With r2SCAN meta-GGA, we obtain for Ni₁₂TbB₆ in R3̄m a mean atomic volume of 9.9 Å³/atom. Measurements on Ni12TbB6 (Cmc21) find a volume of 10.18 Å³/atom (diffraction).